BeInAlTe4 in I-4 | Boltzmann equation in r2SCAN | share of the lattice thermal conductivity that is tunnelling between modes at 300 K by the Boltzmann equation in r2SCAN 0.52 % | ratio of the best direction's lattice thermal conductivity to the worst's at 300 K by the Boltzmann equation in r2SCAN 1.01 | lattice thermal conductivity in its worst direction at 300 K by the Boltzmann equation in r2SCAN 5.55 W/(m K) | mean width of the phonons, as a share of their frequency, at 300 K by the Boltzmann equation in r2SCAN 0.77 % | mean lattice thermal conductivity in r2SCAN at 300 K 5.58 W/(m K)
KNdTe2 in R-3m | Boltzmann equation in r2SCAN+rVV10 | share of the lattice thermal conductivity that is tunnelling between modes at 300 K by the Boltzmann equation in r2SCAN 2.53 % | ratio of the best direction's lattice thermal conductivity to the worst's at 300 K by the Boltzmann equation in r2SCAN 1.89 | lattice thermal conductivity in its worst direction at 300 K by the Boltzmann equation in r2SCAN 1.81 W/(m K) | mean width of the phonons, as a share of their frequency, at 300 K by the Boltzmann equation in r2SCAN 1.42 % | mean lattice thermal conductivity in r2SCAN with dispersion forces at 300 K 2.9 W/(m K)
Ra2MnS3 in Pnma | Boltzmann equation in r2SCAN+rVV10 | share of the lattice thermal conductivity that is tunnelling between modes at 300 K by the Boltzmann equation in r2SCAN 4.66 % | mean width of the phonons, as a share of their frequency, at 300 K by the Boltzmann equation in r2SCAN 1.96 %
hexagonal CdSe | Boltzmann equation in r2SCAN+rVV10 | share of the lattice thermal conductivity that is tunnelling between modes at 300 K by the Boltzmann equation in r2SCAN 1.17 % | ratio of the best direction's lattice thermal conductivity to the worst's at 300 K by the Boltzmann equation in r2SCAN 1.12 | lattice thermal conductivity in its worst direction at 300 K by the Boltzmann equation in r2SCAN 5.11 W/(m K) | mean width of the phonons, as a share of their frequency, at 300 K by the Boltzmann equation in r2SCAN 2.71 % | mean lattice thermal conductivity at 300 K by the Boltzmann equation in r2SCAN 5.32 W/(m K); vs experimental value: thermal conductivity = 9 W/(m K) (295 K)
ferroelectric LiTaO3 | Boltzmann equation in r2SCAN | share of the lattice thermal conductivity that is tunnelling between modes at 300 K by the Boltzmann equation in r2SCAN 6.00 % | ratio of the best direction's lattice thermal conductivity to the worst's at 300 K by the Boltzmann equation in r2SCAN 1.39 | lattice thermal conductivity in its worst direction at 300 K by the Boltzmann equation in r2SCAN 5.95 W/(m K) | mean width of the phonons, as a share of their frequency, at 300 K by the Boltzmann equation in r2SCAN 2.60 % | mean lattice thermal conductivity in r2SCAN at 300 K 6.73 W/(m K); vs experimental value: thermal conductivity = 4.4 W/(m K) (trigonal)
Ca3Sn2O7 in Cmc2_1 | Boltzmann equation in r2SCAN | share of the lattice thermal conductivity that is tunnelling between modes at 300 K by the Boltzmann equation in r2SCAN 13.45 % | ratio of the best direction's lattice thermal conductivity to the worst's at 300 K by the Boltzmann equation in r2SCAN 1.29 | lattice thermal conductivity in its worst direction at 300 K by the Boltzmann equation in r2SCAN 4.11 W/(m K) | mean width of the phonons, as a share of their frequency, at 300 K by the Boltzmann equation in r2SCAN 1.98 % | mean lattice thermal conductivity at 300 K by the Boltzmann equation in r2SCAN 4.77 W/(m K) | mean lattice thermal conductivity in r2SCAN at 300 K in grains of 20 nm 2.38 W/(m K)
Cu2ZnSiTe2S2 in C2 | Boltzmann equation in r2SCAN | share of the lattice thermal conductivity that is tunnelling between modes at 300 K by the Boltzmann equation in r2SCAN 1.34 % | ratio of the lattice thermal conductivity in r2SCAN at 300 K in the best direction to that in the worst 1.06 | lattice thermal conductivity in r2SCAN at 300 K in the worst direction 5.74 W/(m K) | mean width of the phonons, as a share of their frequency, in r2SCAN at 300 K 2.4 % | mean lattice thermal conductivity at 300 K by the Boltzmann equation in r2SCAN 5.89 W/(m K)
BiSb2Te3 in P-3m1 | Boltzmann equation in r2SCAN+rVV10 | share of the lattice thermal conductivity that is tunnelling between modes at 300 K by the Boltzmann equation in r2SCAN 9.75 % | mean width of the phonons, as a share of their frequency, in r2SCAN with dispersion forces at 300 K 2.3 %
KNaTiO3 in C2/c | Boltzmann equation in r2SCAN | share of the lattice thermal conductivity that is tunnelling between modes at 300 K by the Boltzmann equation in r2SCAN 9.81 % | ratio of the lattice thermal conductivity in r2SCAN at 300 K in the best direction to that in the worst 2.04 | lattice thermal conductivity in r2SCAN at 300 K in the worst direction 3.00 W/(m K) | mean width of the phonons, as a share of their frequency, in r2SCAN at 300 K 3.1 % | mean lattice thermal conductivity at 300 K by the Boltzmann equation in r2SCAN 4.03 W/(m K)
AgZn2AlSe4 in I-42m | Boltzmann equation in r2SCAN+rVV10 | share of the lattice thermal conductivity that is tunnelling between modes at 300 K by the Boltzmann equation in r2SCAN 4.00 % | ratio of the best direction's lattice thermal conductivity to the worst's at 300 K by the Boltzmann equation in r2SCAN 1.17 | lattice thermal conductivity in its worst direction at 300 K by the Boltzmann equation in r2SCAN 2.70 W/(m K) | mean width of the phonons, as a share of their frequency, at 300 K by the Boltzmann equation in r2SCAN 2.00 % | mean lattice thermal conductivity at 300 K by the Boltzmann equation in r2SCAN 3.00 W/(m K)
Mo3Zn2N in P4_132 | Boltzmann equation in r2SCAN | share of the lattice thermal conductivity that is tunnelling between modes at 300 K by the Boltzmann equation in r2SCAN 11.17 % | mean width of the phonons, as a share of their frequency, at 300 K by the Boltzmann equation in r2SCAN 1.08 %
In4GeSe4 in Pa-3 | Boltzmann equation in r2SCAN | share of the lattice thermal conductivity that is tunnelling between modes at 300 K by the Boltzmann equation in r2SCAN 5.91 % | ratio of the best direction's lattice thermal conductivity to the worst's at 300 K by the Boltzmann equation in r2SCAN 1.00 | lattice thermal conductivity in its worst direction at 300 K by the Boltzmann equation in r2SCAN 2.85 W/(m K) | mean width of the phonons, as a share of their frequency, at 300 K by the Boltzmann equation in r2SCAN 0.97 % | mean lattice thermal conductivity in r2SCAN at 300 K 2.85 W/(m K)
M'-YTaO4 | Boltzmann equation in r2SCAN | share of the lattice thermal conductivity that is tunnelling between modes at 300 K by the Boltzmann equation in r2SCAN 5.05 % | ratio of the best direction's lattice thermal conductivity to the worst's at 300 K by the Boltzmann equation in r2SCAN 1.67 | lattice thermal conductivity in its worst direction at 300 K by the Boltzmann equation in r2SCAN 4.73 W/(m K) | mean width of the phonons, as a share of their frequency, at 300 K by the Boltzmann equation in r2SCAN 1.86 % | mean lattice thermal conductivity at 300 K by the Boltzmann equation in r2SCAN 6.54 W/(m K)
MgSO4 in Cmcm | Boltzmann equation in r2SCAN | share of the lattice thermal conductivity that is tunnelling between modes at 300 K by the Boltzmann equation in r2SCAN 3.15 % | ratio of the best direction's lattice thermal conductivity to the worst's at 300 K by the Boltzmann equation in r2SCAN 1.78 | lattice thermal conductivity in r2SCAN at 300 K in the worst direction 7.10 W/(m K) | mean width of the phonons, as a share of their frequency, at 300 K by the Boltzmann equation in r2SCAN 1.52 % | mean lattice thermal conductivity at 300 K by the Boltzmann equation in r2SCAN 9.23 W/(m K)
LaY3Sc4O12 in Pm | Boltzmann equation in r2SCAN | share of the lattice thermal conductivity that is tunnelling between modes at 300 K by the Boltzmann equation in r2SCAN 20.23 % | ratio of the best direction's lattice thermal conductivity to the worst's at 300 K by the Boltzmann equation in r2SCAN 1.10 | lattice thermal conductivity in its worst direction at 300 K by the Boltzmann equation in r2SCAN 2.84 W/(m K) | mean width of the phonons, as a share of their frequency, in r2SCAN at 300 K 3.5 % | mean lattice thermal conductivity at 300 K by the Boltzmann equation in r2SCAN 2.99 W/(m K)
Zn2GeSiN4 in P2_1 | Boltzmann equation in r2SCAN | share of the lattice thermal conductivity that is tunnelling between modes at 300 K by the Boltzmann equation in r2SCAN 0.32 % | ratio of the best direction's lattice thermal conductivity to the worst's at 300 K by the Boltzmann equation in r2SCAN 1.21 | lattice thermal conductivity in its worst direction at 300 K by the Boltzmann equation in r2SCAN 43.98 W/(m K) | mean width of the phonons, as a share of their frequency, at 300 K by the Boltzmann equation in r2SCAN 0.66 % | mean lattice thermal conductivity at 300 K by the Boltzmann equation in r2SCAN 47.82 W/(m K)